Formula, Space group, Case, Theory, Result, lab value
As2TaW, Pmm2, -, r2SCAN, lattice parameter a 3.376 Å; unit-cell edge length b 3.388 Å; lattice parameter c 5.851 Å; mass density 12.77 g/cm³; nearest-neighbor distance averaged over all atoms 2.577 Å; shortest W–neighbor distance in the first coordination shell 2.569 Å, -
ZB AsIn, -, uniaxial strain ε = +2% along [111], LDA, E_strain 3.141 meV per atom; tension-positive uniaxial stress 1.881 GPa, -
HfLa2N2Te2, P-6m2, -, PBE, E_form -1.00 eV per atom, -
RuCoNiSi6, P3m1, "+2% uniaxial strain along [1-100], other dimensions held", r2SCAN, calculated band-gap energy 0.00 eV, -
GaAlO3, Cm, -, TPSS, calculated band-gap energy 3.36 eV, "GaAlO3 (alloy, R-3c): band gap 6.45 eV (film, XPS energy-loss onset)"
ε-H2Ti, -, "+1.6% (001) biaxial strain, out-of-plane dimension fixed", PBEsol, electronic DOS in a window of about ±0.2 eV centered on the Fermi energy 0.351 states/eV per atom; average electron speed at the Fermi level 2.670 10⁵ m/s; E_strain 3.354 meV per atom; avg. in-plane stress (+ = tension) 5.252 GPa, -
CaO4Te, Cmcm, -, r2SCAN, hole conductivity effective mass (directional harmonic mean) 3.079 m₀, -
FeI2, P-3m1, "-4.5% biaxial strain in the (0001) plane, other dimensions held", rev-vdW-DF2, magnetization M 0.00 μB/atom, -
ordered In0.5Ga0.5AlO3, Cm, "+1.5% (010) biaxial strain, out-of-plane dimension fixed", PBEsol, nearest-neighbor distance averaged over all atoms 1.865 Å; shortest Al–neighbor distance in the first coordination shell 1.777 Å; longest Al bond length in the first coordination shell 2.061 Å, -
ordered Mg0.25Cd0.5Zn0.25S, P3m1, uniaxial strain ε = +2% along [1-100], HSE06@PBE, calculated E_g^dir 2.417 eV, -
In2Sb2AlP5, Cm, -, PBE, electronic DOS in a window of about ±0.2 eV centered on the Fermi energy 0.127 states/eV per atom, -
C2SiTa, P3m1, -, PBEsol, E_form 0.06 eV per atom, -
half-Heusler ScPtSb, F-43m, -, PBEsol, lowest q = 0 optical phonon frequency ν_opt (minus sign if imaginary) 158.3 1/cm, -
ordered In0.5Ga0.5N, R-3m, with the lattice vectors of InAlN2, PBEsol, nearest-neighbor distance averaged over all atoms 2.150 Å; avg. NN distance at the Ga site (6 neighbors) 2.114 Å, -
GaAl2As3, P3m1, -, PBEsol, G_Hill 40.62 GPa; modulus of elasticity (Hill average) 102.4 GPa, -
MgO7Zn6, Imm2, (001) in-plane biaxial strain of +1%, PBE+D3(BJ), average volume per atom 12.2 Å³ per atom, -